Computed values

Ca₄MgCdNiS₇ [R3m, no. 160]
functional: r2SCAN meta-GGA
G-modulus: 42 GPa
Young's modulus: 104 GPa

tantalum iridium indium boride (TaIr₁₂In₃B₂) [P4̄m2, no. 115]
functional: the RPA on the bulk modulus (on r²SCAN's orbitals)
RPA bulk modulus: 273 GPa

iron telluride (FeTe) [Cmme, no. 67]
functional: r²SCAN+rVV10
magnetic moment per atom: 0.00 μ_B/atom

RbNaCoMnSe3 [P21/c]
functional: r2SCAN meta-GGA
density ρ: 4.17 g/cm^3
energy relative to competing phases: 43 meV/atom
E_coh: 3.44 eV atom⁻¹

Zr₄Sb₂O₁₃ [C2/c, no. 15]
functional: HSE06 hybrid DFT
theoretical Eg^dir: 3.87 eV
theoretical Eg (with SOC): 3.87 eV

lithium yttrium iron telluride (Li₂YFe₃Te₆) [P3̄1m, no. 162]
functional: r2SCAN meta-GGA
largest atomic magnetic moment: 3.45 μB
saturation magnetisation μ_0M_s: 0.00 T
modulus of the electron spin polarization P(EF): 0.00 %
ferromagnetic stabilization energy relative to the lowest competing magnetic order: -58 meV per magnetic atom

calcium magnesium palladium silicide (Ca₄MgPdSi₂) [I4/mcm, no. 140], (321) facet
functional: r2SCAN meta-GGA
surface energy γ: 0.89 J m-2

beta-VO(PO4) [Pnma]
functional: r2SCAN meta-GGA
heat of formation: -2.43 eV atom⁻¹
measured: VO(PO4) (phase not stated): formation enthalpy = -1658.5 kJ/mol, or -2.4556 eV/atom (298 K)

lead scandium ruthenium oxide (Pb₂ScRuO₆) [C2/m, no. 12]
functional: r2SCAN meta-GGA
G-modulus: 68 GPa
Young's modulus: 180 GPa

LaBiRuO5 [Pbcn]
functional: r²SCAN+rVV10
remark: the magnetic order is undecided
magnetic moment per atom: 0.25 μ_B/atom

tantalum pentafluoride (TaF₅) [I4/m, no. 87], no spin
functional: r2SCAN meta-GGA
cell volume per atom: 14.1 A^3/atom
measured: TaF5 (C2/m): volume = 14.23 Å³/atom (diffraction)

intermetallic ScAl₄Bi₄ [P2/m, no. 10]
functional: r²SCAN+rVV10
density ρ: 7.12 g/cm^3
energy relative to competing phases: 81 meV/atom
E_coh: 3.40 eV atom⁻¹
density of states at the Fermi level: 0.31 per eV per atom

K₂VO₂S [Cmcm, no. 63]
functional: r²SCAN+rVV10
bulk elastic modulus: 47 GPa

titanium ruthenium silicide (Ti₂Ru₂Si) [P3̄m1, no. 164]
functional: r2SCAN meta-GGA
cell volume per atom: 13.9 A^3/atom

NiScF7 [P21]
functional: r2SCAN meta-GGA
theoretical energy gap: 1.39 eV

Nb8Si [Cmcm]
functional: r2SCAN meta-GGA
heat of formation: -0.21 eV atom⁻¹

cesium silver telluride (Cs₃AgTe) [P4/nmm, no. 129]
functional: r2SCAN meta-GGA
heat of formation: -0.69 eV atom⁻¹

Mo3SiC2 [P63/mmc]
functional: r2SCAN meta-GGA
heat of formation: -0.01 eV atom⁻¹

calcium iron tantalum nitride (Ca₂Fe₂TaN₅) [Pnma, no. 62]
functional: r2SCAN meta-GGA
cell volume per atom: 14.2 A^3/atom

indium gallium sulfide (InGaS₃) [Cmc2₁, no. 36]
functional: the Wannier-Mott model (on r²SCAN's masses and permittivity)
remark: by the Wannier-Mott model
theoretical binding energy of the exciton associated with the optical gap: 0.08 eV

K₄(S₂)(CO₃) [Amm2, no. 38]
functional: r2SCAN meta-GGA
magnetic moment per atom: 0.00 μ_B/atom

bismuth oxide (Bi₂O₃) [P4₂, no. 77]
functional: r2SCAN meta-GGA
theoretical energy gap: 3.04 eV
measured: Bi2O3 (α, monoclinic, P21/c): band gap = 2.85 eV

silver bismuth telluride (Ag₂Bi₄Te₇) [P2₁/m, no. 11], no spin
functional: r²SCAN+rVV10
heat of formation: -0.22 eV atom⁻¹

Sr₃C₃I₂ [Cmcm, no. 63]
functional: HSE06 hybrid DFT
theoretical energy gap: 1.64 eV